compound  space group  system  theory  remark  result  measured
HfO6Si2  C222  -2% uniaxial strain along [010]  DFT-PBE  -  volume 17.1 Å³/atom  -
BiSbSeTe2  -  atomically thin sheet, +4% biaxial strain in its plane  DFT (LDA)  without LO-TO splitting  top optical phonon 170 cm-1  -
beta-quartz GeO2  P6222  -  RPBE  -  volume 17.4 Å³/atom  GeO2 (P42/mnm): volume = 9.21 Å³/atom (diffraction)
CdFe6Ge6  Cmcm  -  DFT-PBE  -  computed gap between filled and empty bands at the mesh's k-points, which can be wider than the band gap (0 if under 0.1 eV) 0.00 eV  -
MgO8Tc4  R-3m  on the lattice of MgMn4O8  DFT-PBE  -  density of states within about 0.4 eV of the Fermi level 0.470 states/eV per atom  -
CdLi2SiTe4  I-4  -  DFT (r2SCAN)  -  shear modulus (Hill average) 11.84 GPa; Young's modulus (Hill average) 31.09 GPa; elastic constant C11 38.51 GPa; elastic constant C12 18.91 GPa; elastic constant C13 24.10 GPa  -
BiGaO4  P3121  -  PET-OMAD-S (machine-learned potential)  -  volume 15.3 Å³/atom  -
ordered AgCl0.5I0.5  Amm2  -  vdW-DF-cx  -  computed band gap 0.00 eV  -